GaNi₆Ge (Fm3̄m, #225) was studied in r2SCAN, where its D_calc equals 9.29 g/cm³, its signed distance to the hull of all other phases (positive above) equals 1 meV atom⁻¹, its cohesive energy equals 4.59 eV/atom and its DOS at EF equals 0.63 per eV per atom.

Within r2SCAN, Li4CdIn2GeTe2S6 (P2) is found to have a net spin moment of 0.00 μ_B/atom.

TaCu₁₆Y₇O₃₂ (C2, #5) was studied in r²SCANh (remark: the magnetic order is undecided), where its net spin moment equals 0.00 μ_B/atom.

Nb₈LaO₁₄ (Pbam, #55) was studied in r2SCAN, where its D_calc equals 6.51 g/cm³, its signed distance to the hull of all other phases (positive above) equals 14 meV atom⁻¹, its cohesive energy equals 6.92 eV/atom and its DOS at EF equals 0.16 per eV per atom.

cubic Sc2O3 (Ia-3) was studied in HSE06, where its computed minimum direct band gap equals 5.70 eV. In the lab, it shows a band gap of 6.3 eV.

Rh₉Sr₃Ba₂P₇ (P6̄, #174) was studied in r2SCAN, where its ΔHf equals -0.89 eV/atom.

Cd2Zr3O8 (C2/m) was studied in r2SCAN, where its bulk modulus K equals 124 GPa.

Pt₄Ni₅ (C2/m, #12) was studied in r2SCAN (remark: the magnetic order is undecided), where its net spin moment equals 0.65 μ_B/atom.

Within r²SCAN+U, ThNi₂O₄ (P4/nmm, #129) is found to have a modulus of rigidity of 80 GPa and an elastic modulus (E) of 209 GPa.

Within r²SCAN+U, Mo₂Cu₂O₇ (P1̄, #2) is found to have a bulk modulus K of 65 GPa.

Y2MgCd3As2Se4 (Cm) was studied in r²SCAN+rVV10, where its ΔHf equals -1.18 eV/atom.

Within r2SCAN, the point defect Hᵢ in AuCu3-type In₃Y is found to have a single-atom hydrogen binding energy in the host of -0.67 eV, a partial atomic volume of a single added H atom of 6.3 Å3 and a change in total magnetic moment of the cell on adding one H atom of 0.00 μ_B.

Within the study of a defect (r²SCAN+rVV10, against HSE06's band edges), the point defect Hᵢ in TaAg₃Te₄ (P4̄3m, #215) is found to have a defect formation energy E_f (EF at midgap, most favorable chemical potentials) of 1.67 eV.

Within HSE06, TiGd₃O₅N (Cmc2₁, #36) is found to have a mean atomic volume of 14.2 Å³ per atom.

SrCaSb (I4/mmm) was studied in r²SCAN+rVV10, where its ΔHf equals -1.12 eV/atom.

Within r2SCAN, AuTa₃C₂ (P3̄m1, #164) is found to have a ΔHf of -0.58 eV/atom.